First-principles data

crystal & symmetry & case & functional & remark & volume [Å³/atom] & measured \\
\hline
TiCoAgAl & No. 99 & -1.2% biaxial strain in the (001) plane & PBEsol & - & 13.9 & - \\
InGaO$_3$ & No. 148 & +0.5% biaxial strain in the (0001) plane & PBEsol & - & 11.3 & unstrained InGaO3 (P63/mmc): volume = 11.42 Å³/atom (diffraction) \\
BiMn$_2$CoO$_6$ & No. 36 & - & PBE+U & - & 12.7 & - \\
C14 TiMn$_2$ & - & -2.4% biaxial strain in the (0001) plane & r2SCAN & - & 14.9 & unstrained TiMn2 (P63/mmc): volume = 13.27 Å³/atom (diffraction) \\
Mg$_3$Si & No. 176 & - & PBEsol & - & 20.0 & - \\
chalcopyrite ZnGeP2 & I-42d & +0.5% uniaxial strain along [001] & PET-OMat-S (machine-learned potential) & - & 20.5 & unstrained ZnGeP2 (I-42d): volume = 20.05 Å³/atom (diffraction) \\
Sn$_5$Si$_{11}$ & No. 6 & - & PBE & - & 24.7 & - \\
SbGa2AlN4 & P-42m & - & PBEsol & - & 12.8 & - \\
rock-salt barium telluride & No. 225 & - & r2SCAN & - & 44.0 & volume = 42.62 Å³/atom (diffraction) \\
GeSiN$_2$O & No. 8 & -1% biaxial strain in the (001) plane & PBEsol & - & 12.6 & - \\
Ta$_2$Ag & No. 164 & - & EAM (force field) & doubtful: it relaxed to a cell whose proportions differ from the given one's by over 8% & 18.2 & - \\
wurtzite zinc(II) sulfide & - & - & PBEsol & - & 19.3 & volume = 19.81 Å³/atom (diffraction) \\